- NiCo2In3 (P4/mmm): DFT-PBEsol transverse wave speed c_T in a polycrystalline solid 2.423 km s⁻¹, Debye characteristic temperature from elastic data 330.0 K
- delafossite CuScO₂ (R-3m), under biaxial strain of +0.5% in the (11-20) plane: DFT-HSE06 calculated band gap 3.64 eV [experiment: unstrained CuScO2 (3-layer polytype, R-3m): optical gap 3.88 eV (powder, UV-vis absorption spectra)]
- SnPbSeTe (P63mc), on the lattice of SnCdSeTe: M06-SX calculated band gap 0.00 eV
- Hg₅S₄Se (I-4): PET-OMAD-S (machine-learned potential) polycrystalline shear modulus in the Voigt-Reuss-Hill approximation 14.15 GPa, Young's modulus E in the Hill approximation 39.13 GPa, elastic tensor component C11 70.73 GPa, elastic tensor component C12 45.12 GPa, elastic tensor component C13 50.93 GPa, elastic tensor component C33 65.42 GPa
- copper oxide (CuO) (P4₂/mmc), under biaxial strain of +1.5% in the (100) plane: DFT-HSE06 calculated band gap 0.00 eV
- Sc2HfNbO (P4/mmm): LAK (remark: doubtful: it includes the strain energy of another functional's geometry) E_f -1.15 eV atom⁻¹
- hexagonal diamond Si, under biaxial strain of +1.5% in the (0001) plane: DFT (LDA) strain-induced change in total energy 6.220 meV per atom, half-trace of the in-plane stress tensor (compression negative) 3.319 GPa
- MgZnO2 (P4/nmm), at 4.5 GPa: HLE17 calculated band gap 3.43 eV [experiment: MgZnO2 (alloy, P63mc): band gap 4.5 eV (film)]
- AlBAs₂ (R3m), pressure: 20 GPa: TASK calculated minimum direct band gap 1.561 eV
- V-Ag-Ga compound V₂AgGa (P4/mmm): DFT-r2SCAN E_f 0.06 eV atom⁻¹
- Zr2PtS2Se4 (P3m1): r2SCAN+rVV10 direction-averaged hole mass m_h (harmonic mean) 0.286 m₀, polycrystalline shear modulus in the Voigt-Reuss-Hill approximation 27.62 GPa, Young's modulus E in the Hill approximation 67.22 GPa, elastic tensor component C11 142.2 GPa, elastic tensor component C12 32.92 GPa
- Ti-Mo-Zn compound Ti₃Mo₂Zn (P4/mmm): DFT-r2SCAN average DOS within approximately ±0.2 eV of the Fermi level 1.124 states/eV per atom, direction-averaged Drude plasma frequency 5.216 eV, bare in-plane plasma frequency ω_p,ab 5.676 eV, Drude ħω_p (c-axis component) 4.148 eV, direction-averaged resistivity scaling figure of merit (ρ_0λ) 7.661 10⁻¹⁶ Ω m², in-plane ρλ product 6.349 10⁻¹⁶ Ω m²
- magnesium beryllium tin phosphide (MgBeSn₂P₄) (I-4): DFT-r2SCAN (remark: without LO-TO splitting) highest optical phonon frequency at Γ 521 cm⁻¹
- barium copper sulfide (Ba₂Cu₃S₅) (Cmmm), under biaxial strain of +3% in the (001) plane: WC average volume per atom 24.4 Å³ per atom
- B₂AlInPAs₃ (Cm): DFT-r2SCAN direction-averaged hole mass m_h (harmonic mean) 0.228 m₀, highest phonon frequency at q = 0 for the cell used in the calculation 668.4 cm⁻¹, enthalpy of mixing ΔH_mix from the Cm end members B₂Al₂PAs₃ and B₂In₂PAs₃ 4.802 meV per atom
- calcium thallium indium bromide (CaTlInBr₄) (Cm): SevenNet-l3i5 (machine-learned potential) transverse wave speed c_T in a polycrystalline solid 1.017 km s⁻¹, Debye characteristic temperature from elastic data 101.1 K